- Mn4GaAlP4 (space group C2/m): SevenNet-0 (machine-learned potential) (remark: doubtful: it relaxed to a cell whose proportions differ from the given one's by over 8%) lowest zone-center optical phonon frequency (negative if imaginary) 45.47 cm^-1
- GeSb2S4, 2D sheet: HSE06@PBE (remark: doubtful) EA 5.67 eV
- IrWO5 (space group Amm2), -1.6% biaxial strain in the (001) plane: PBEsol D(E) averaged from about 0.2 eV below to about 0.2 eV above E_F 0.224 states/eV per atom, ΔE vs. the undeformed cell 13.33 meV per atom, mean in-plane stress σ_∥ (positive = tensile) -10.42 GPa
- GeAs2STe3, 2D sheet, on the lattice of GeSb2STe3: LDA (remark: doubtful) E_vac − E_VBM 5.44 eV
- Li-In compound LiIn (space group R-3m): rSCAN (remark: doubtful) average Fermi velocity 8.886 10⁵ m/s
- Sb2SiWO8 (space group Pm): r2SCAN calculated lowest direct bandgap 2.482 eV
- Pt-Ni compound Pt5Ni3 (space group Cmm2): WC net magnetic moment μ 0.49 μB/atom
- zirconium vanadium hydride (ZrV2H4) (space group I41/a), +3.6% biaxial strain in the (110) plane, other dimensions held: PBE mean NN distance 1.876 Å, shortest H–neighbor distance in the first coordination shell 1.834 Å, largest H–ligand distance in the first coordination shell 2.203 Å
- GeSi3O8 (space group C2): r2SCAN cell volume per atom 14.4 Å^3/atom
- SnGeSi6 (space group P-42m): SevenNet-0 (machine-learned potential) lowest zone-center optical phonon frequency (negative if imaginary) 105.5 cm^-1
- ilmenite-type ZnSnO3 (space group R-3): PET-OMat-S (machine-learned potential) VRH shear modulus G 35.08 GPa, E_VRH 97.28 GPa, c11 266.3 GPa, c12 130.7 GPa, c13 83.20 GPa, c33 191.9 GPa
- hafnium titanium oxide (Hf3TiO8) (space group Amm2): PBE0 calculated energy gap 5.18 eV
- Cu3TaTe3Se (space group R3m), +2.4% biaxial strain in the (10-10) plane: r2SCAN calculated energy gap 1.15 eV
- Nb-Pb compound Nb3Pb (space group Pm-3m): LDA (remark: doubtful: the k-mesh, or the interpolation on it, may be too coarse) D(E) averaged from about 0.2 eV below to about 0.2 eV above E_F 0.975 states/eV per atom, average Fermi velocity 3.411 10⁵ m/s
- strontium lead copper oxide (SrPbCuO3) (space group Imm2), at 10 GPa: r2SCAN calculated energy gap 0.00 eV
- cubic CsPbBr3: PBEsol hole effective mass m_h* harmonically averaged over directions 0.134 m_e; vs experiment: CsPbBr3 (Pnma): hole mass 0.24 m_e (single crystal, angle-resolved photoelectron spectroscopy)